trigonal YLaO3 (P3m1), (11-20) surface, d_slab = 7.6 Å
functional: PBEsol
ionization potential: 4.23 eV

orthorhombic AlIn4P5 (Imm2)
functional: PBE
volume per atom: 25.2 Å³ per atom

orthorhombic In8AuPd (C222)
functional: PBE
mean interatomic distance between palladium and its 8 nearest neighbouring atoms: 2.818 angstrom

β-Si3N4 (P6_3/m), (0001) surface, d_slab = 7.3 Å
functional: PBE0@PBE
calculated minimum vertical band gap: 3.954 eV
measured: bulk Si3N4 (Fd-3m): band gap = 5.05 eV

cubic TaCaO3 (Pm-3m), neutral point defect Va(Ca), simulation box of 40 atoms
functional: PBE
average DOS within approximately ±0.4 eV of the Fermi level: 0.216 states/eV per atom

rhombohedral GaInAl2O6 (R3)
functional: PBE
electron effective mass: 0.29 m0

rutile VO2 (P42/mnm), (001) surface, 7.0 Å film
functional: PBEsol
WF: 4.71 eV
measured: VO2 (P21/c): work function = 4.81 eV

demicheleite-(I) (BiSI), neutral point defect Va(I), simulation box of 24 atoms
functional: r2SCAN
calculated largest Eg near the Fermi energy: 1.476 eV
calculated energy of the lowest unoccupied state relative to the highest occupied state: 0.000 eV
measured: undoped BiSI (Pnma): band gap = 1.5 eV (powder, room-temperature diffuse reflectance)

CuCa2O2Br2, neutral point defect Va(Br) in a sheet, simulation box of 28 atoms
functional: PBE
remark: doubtful
WF: 4.66 eV

monoclinic Ni6Co (C2/m)
functional: MEAM (force field)
lowest Γ-point phonon frequency excluding acoustic modes (imaginary reported as negative): 149.7 1/cm

IrCu (R-3m), (11-20) surface, 6.7 Å film
functional: PBEsol
WF: 4.81 eV

monoclinic NbTe2, (010) surface, d_slab = 7.2 Å
functional: PET-OMAD-S (machine-learned potential)
surface energy per unit area: 0.72 J/m²

tetragonal ReNaO4 (I4_1/a)
functional: HSEsol
calculated largest Eg near the Fermi energy: 5.107 eV
calculated energy of the lowest unoccupied state relative to the highest occupied state: 5.107 eV

WNbSi4, (001) film, about 12 Å thick, with As for the outermost Si
functional: LDA
WF: 4.96 eV

trigonal Ga3In2AlAs6 (P31m)
functional: SCAN
calculated bandgap energy: 0.31 eV

Sn3GeS4Se4, free-standing 2D crystal
functional: PBE
remark: doubtful: it includes the strain energy of another functional's geometry
formation energy from the elements: -0.27 eV per atom